First-principles data

AM05 run on monoclinic Y2H2SOSe2 [Pm] finished: ε_∞ (isotropic average) = 6.122, zero-frequency electronic refractive index (directional average) = 2.474
r2SCAN+D4 run on orthorhombic KNaCa2F2Br4 [Amm2] finished: ε_∞ (isotropic average) = 2.586, zero-frequency electronic refractive index (directional average) = 1.608
r2SCAN+D3(BJ)-ATM run on monoclinic SrCaYAgSe4 [P2/m] finished: ε_∞ (isotropic average) = 6.141, zero-frequency electronic refractive index (directional average) = 2.478
DFT (r2SCAN) run on monoclinic Cs4AuCuAs2 [C2/m], pressurized to 8 GPa (remark: doubtful) finished: ε_∞ (isotropic average) = 8.180, zero-frequency electronic refractive index (directional average) = 2.860
DFT-PBEsol run on tetragonal ordered MgSe0.5Te0.5 [P4/mmm] (remark: doubtful) finished: ε_∞ (isotropic average) = 7.786, zero-frequency electronic refractive index (directional average) = 2.790
DFT-PBEsol run on triclinic Na2LiH3I2ClBr3 [P1] finished: ε_∞ (isotropic average) = 3.020, zero-frequency electronic refractive index (directional average) = 1.738
DFT-PBEsol run on β-Si3N4 [P63/m] finished: ε_∞ (isotropic average) = 4.317, zero-frequency electronic refractive index (directional average) = 2.078, double refraction (n_e − n_o) = 0.019 [experiment: electronic permittivity 4, refractive index 2.02 (β, single crystal, at 589 nm, in the basal plane, immersion)]
DFT-PBEsol run on cubic HfGe5N8 [F-43m] finished: ε_∞ (isotropic average) = 7.648, zero-frequency electronic refractive index (directional average) = 2.765, double refraction (n_e − n_o) = 0.000
DFT-PBEsol run on Na3LiB2F10 [C2/m] finished: ε_∞ (isotropic average) = 1.761, zero-frequency electronic refractive index (directional average) = 1.327
r2SCAN+D3(BJ) run on monoclinic MgSnP2O8 [C2/m] finished: ε_∞ (isotropic average) = 2.887, zero-frequency electronic refractive index (directional average) = 1.699
SG4 run on rock-salt lead(II) telluride [Fm-3m] (remark: doubtful) finished: ε_∞ (isotropic average) = 30.62, zero-frequency electronic refractive index (directional average) = 5.534 [experiment: electronic permittivity 34.3 (NaCl type, 8e+18 carriers per cm³, 300 K, p-type, Drude fit, infrared reflectivity), refractive index 5.7 (infrared)]
DFT (r2SCAN) run on monoclinic MgInAlSe2S2 [C2] finished: ε_∞ (isotropic average) = 4.897, zero-frequency electronic refractive index (directional average) = 2.213